Simulation summary

Task: estimate the r2SCAN meta-GGA result for Bi<sub>2</sub>Se (P-3m1, no. 164) ((10-10) in-plane biaxial strain of +3%) (remark: doubtful).
Answer: density of states within about 0.4 eV of the Fermi level 0.432 states/eV per atom and energy relative to the unstrained cell 8.815 meV/atom

Q: What does MACE-MPA-0 (machine-learned potential) give for HfNb<sub>2</sub>O<sub>6</sub> (I4/mmm, no. 139)?
A: The volume is 11 Å³/atom.

Q: What does r2SCAN meta-GGA give for platinum dialuminide (I4/mmm, no. 139) ((001) plane strained biaxially by -3%, remaining dimensions unchanged)?
A: The lowest optical phonon at the zone centre (negative if imaginary) is 192.6 cm⁻¹.

Task: estimate the PET-OMAD-S (machine-learned potential) result for wurtzite ZnTe (P63mc).
Answer: elastic constant C44 19.92 GPa, Poisson's ratio (Hill average) 0.292, longitudinal speed of sound in a polycrystal 3.723 km/s, transverse speed of sound in a polycrystal 2.016 km/s and elastic Debye temperature 220.5 K
As measured, ZnTe (F-43m) has a Poisson's ratio of 0.3 (isotropic average of measured elastic constants) and a longitudinal speed of sound of 3.8 km/s (298 K). As measured, ZnTe (zincblende, F-43m) has a Debye temperature of 223 K (from elastic constants, low-temperature limit).

Task: estimate the SevenNet-0 (machine-learned potential) result for InGaAlAs<sub>3</sub> (P3m1, no. 156) (+1.5% [11-20] uniaxial strain, lateral dimensions fixed) (remark: without LO-TO splitting).
Answer: top optical phonon 287 cm-1

Task: estimate the rev-vdW-DF2 result for ZnGeO<sub>2</sub> (P4/nmm, no. 129).
Answer: volume 14 Å³/atom

Task: estimate the revTPSS result for Ba<sub>2</sub>ZrRuO<sub>6</sub> (C2/m, no. 12).
Answer: largest spin moment on one atom 1.444 μB

Q: What does MACE-MPA-0 (machine-learned potential) give for In<sub>2</sub>GaAlS<sub>6</sub> (P-6m2, no. 187) (under 1 GPa)?
A: The volume is 21 Å³/atom.

Task: estimate the HSE06@PBE result for AgCd<sub>2</sub>AlS<sub>4</sub> (Pmn2<sub>1</sub>, no. 31) ((001) plane strained biaxially by +3%, remaining dimensions unchanged).
Answer: calculated band gap 2.5 eV

Q: What does DFT-LDA give for Mo4CoNi (R-3m) (remark: doubtful)?
A: The largest spin moment on one atom is 0.000 μB.

Q: What does DFT (PBEsol) give for ZrNbH<sub>4</sub> (R-3m, no. 166)?
A: The density of states within about 0.2 eV of the Fermi level is 0.344 states/eV per atom.

Task: estimate the PET-OMAD-S (machine-learned potential) result for Ge<sub>6</sub>SiC<sub>5</sub> (Cm, no. 8).
Answer: energy of formation 0.7 eV/atom

Q: What does AM05 give for 1T-palladium diselenide (under 3 GPa)?
A: The density of states within about 0.2 eV of the Fermi level is 0.409 states/eV per atom and the mean Fermi velocity is 5.811 10⁵ m/s.

Q: What does PET-MAD-S 1.6 (machine-learned potential) give for magnesium acetylide (I4/mmm, no. 139)?
A: The volume is 12 Å³/atom.

Task: estimate the DFT (PBEsol) result for K4HgP2 (R-3m).
Answer: lowest optical phonon at the zone centre (negative if imaginary) 51.79 cm⁻¹

Q: What does rev-vdW-DF2 give for carbon (R-3m, no. 166) ((0001) in-plane biaxial strain of -1.2%)?
A: The energy relative to the unstrained cell is 10.26 meV/atom and the mean in-plane stress, positive in tension is -15.43 GPa.